Task: estimate the PBE+D3(BJ) result for S2 Sn1 Te2 V1 (P-6m2).
Answer: volume 22.5 Å³/atom

Q: What does PBEsol give for Ga1 In1 O6 Sn2 (R3)?
A: The volume is 12.6 Å³/atom.

Task: estimate the GFN1-xTB (tight binding) result for Ge3 Si5 (Cm) (under an applied pressure of 4 GPa).
Answer: volume 21.8 Å³/atom

Q: What does rigid-ion Morse (force field) give for O6 Si2 Sn1 (C222)?
A: The volume is 16.8 Å³/atom.

Experiment gives ZnO (P63mc) a volume of 11.90 Å³/atom (293 K, diffraction).
Q: What does rSCAN give for zinc oxide (ZnO) (F-43m)?
A: The volume is 11.7 Å³/atom.

In the lab, unstrained F2 Ge1 O4 V2 (Pnma) shows a volume of 11.33 Å³/atom (diffraction).
Q: What does PET-OMat-S (machine-learned potential) give for F2 Ge1 O4 V2 (Pnma) ((100) in-plane biaxial strain of -1%)?
A: The volume is 11.9 Å³/atom.

Q: What does PBEsol give for Al4 Cu1 Ni1 (P4/mmm)?
A: The volume is 15.3 Å³/atom.

Task: estimate the PET-OMat-S (machine-learned potential) result for Bi2 Fe1 La1 O6 (R3).
Answer: volume 15.4 Å³/atom

In the lab, unstrained WS2 (R3m) shows a volume of 17.74 Å³/atom (diffraction).
Q: What does PBEsol give for WS2 (P21/c) (-2% uniaxial strain along [001])?
A: The volume is 16.5 Å³/atom.

Q: What does MACE-MPA-0 (machine-learned potential) give for N2 O1 Si1 Zr1 (Cc)?
A: The volume is 15.6 Å³/atom.

In experiments on CaSnO3 (R-3), the volume is 13.29 Å³/atom (diffraction).
Q: What does PBE give for ilmenite-type calcium stannate?
A: The volume is 13.8 Å³/atom.

Experimentally, SiC (R3m) has a volume of 10.35 Å³/atom (diffraction).
Q: What does PBE give for SiC (Pm)?
A: The volume is 10.6 Å³/atom.